{"formula": "MgCuSe₂", "sg": "P6̄m2, #187", "xc": "DFT (LDA)", "ΔHf [eV atom⁻¹]": -0.6}
{"formula": "ZrSnSSe₃", "sg": "Cm, #8", "xc": "r2SCAN+rVV10", "ΔHf [eV atom⁻¹]": -1.0}
{"formula": "Hf4SiC5", "sg": "R3m", "xc": "MS1", "remark": "doubtful: it includes the strain energy of another functional's geometry", "ΔHf [eV atom⁻¹]": 0.3}
{"formula": "wurtzite MgS", "sg": "P6₃mc, #186", "case": "starting from the wurtzite structure", "xc": "DFT-r2SCAN", "ΔHf [eV atom⁻¹]": -1.7, "lab value": "MgS (Fm-3m): formation enthalpy -347 kJ/mol (298 K)"}
{"formula": "Mo2RhCo5", "sg": "Amm2", "xc": "PET-OMat-S (machine-learned potential)", "ΔHf [eV atom⁻¹]": -0.1}
{"formula": "YSc₂AlN₄", "sg": "Cm, #8", "xc": "DFT-PBEsol", "ΔHf [eV atom⁻¹]": -1.7}
{"formula": "Cs₄SnO₄", "sg": "C2/m, #12", "xc": "DFT-PBEsol", "ΔHf [eV atom⁻¹]": -1.4}
{"formula": "SrCaAl₂O₅", "sg": "Cm, #8", "xc": "WC", "remark": "doubtful: it includes the strain energy of another functional's geometry", "ΔHf [eV atom⁻¹]": -3.1}
{"formula": "Ru₂HfGe₂", "sg": "I4/mmm, #139", "xc": "MS0", "ΔHf [eV atom⁻¹]": -0.5}
{"formula": "CsRbAgBi", "sg": "Amm2, #38", "xc": "DFT-HSE06", "ΔHf [eV atom⁻¹]": -0.4}
{"formula": "Sc₃CoCd", "sg": "P6₃/mmc, #194", "xc": "vdW-DF-cx", "remark": "doubtful: it includes the strain energy of another functional's geometry", "ΔHf [eV atom⁻¹]": -0.2}
{"formula": "CsSnSbBr6", "sg": "P312", "xc": "PET-OMat-S (machine-learned potential)", "ΔHf [eV atom⁻¹]": -1.1}
{"formula": "V₂Ti₂O₇", "sg": "C2/m, #12", "xc": "DFT-r2SCAN", "ΔHf [eV atom⁻¹]": -3.0}
{"formula": "Ag3AuSb4Te4", "sg": "P-1", "case": "P-1 order with 33% unlike pairs", "xc": "DFT-PBEsol", "ΔHf [eV atom⁻¹]": 0.0}
{"formula": "CSe₂", "sg": "Pbcn, #60", "xc": "r2SCAN+D3(BJ)", "ΔHf [eV atom⁻¹]": 0.7}
{"formula": "MgHg₅S₆", "sg": "R32, #155", "xc": "r2SCAN+D3(BJ)", "remark": "doubtful: it includes the strain energy of another functional's geometry", "ΔHf [eV atom⁻¹]": -0.4}
{"formula": "ZrTeSe", "sg": "P1, #1", "case": "P1 ordering, 67% unlike pairs", "xc": "BLYP", "remark": "doubtful: it includes the strain energy of another functional's geometry", "ΔHf [eV atom⁻¹]": -0.9}
{"formula": "Zn₃Sn₃Se₄Te₂", "sg": "C2/m, #12", "xc": "SevenNet-0 (machine-learned potential)", "ΔHf [eV atom⁻¹]": -0.3}
{"formula": "Zr2IrNiGe4", "sg": "Pm", "xc": "MS0", "remark": "doubtful: it includes the strain energy of another functional's geometry", "ΔHf [eV atom⁻¹]": -0.5}
{"formula": "GaAs", "sg": "P2/m", "xc": "DFT-r2SCAN", "ΔHf [eV atom⁻¹]": 0.3, "lab value": "GaAs (F-43m): formation enthalpy -87.8 kJ/mol (at 298 K, by tin solution calorimetry)"}
{"formula": "Sc₂RuAlO₆", "sg": "R3̄, #148", "xc": "rSCAN", "remark": "doubtful: it includes the strain energy of another functional's geometry", "ΔHf [eV atom⁻¹]": -2.9}
{"formula": "MgVPO₆", "sg": "Cm, #8", "xc": "RPA@r2SCAN", "ΔHf [eV atom⁻¹]": -2.4}
{"formula": "Ir₂ZnAl", "sg": "P4₂/mmc, #131", "xc": "DFT-HSE06", "remark": "doubtful: it includes the strain energy of another functional's geometry", "ΔHf [eV atom⁻¹]": -0.8}
{"formula": "Hf2Co", "sg": "I4/mcm", "xc": "DFT-r2SCAN", "ΔHf [eV atom⁻¹]": -0.2}